Calculated properties

[DFT-PBEsol] beta-LiPb (Pm3̄m), -1.2% axial strain in the [110] direction: volume = 21.4 Å³ per atom; vs experimental value: unstrained LiPb (Pm-3m): volume = 21.84 Å³/atom (diffraction)
[DFT-PBEsol] rhombohedral Ba₂BiTaO₆: lattice parameter along the a axis = 6.088 Å, c = 14.65 Å, density ρ = 8.058 g/cm^3, average nearest-neighbor distance = 2.174 Å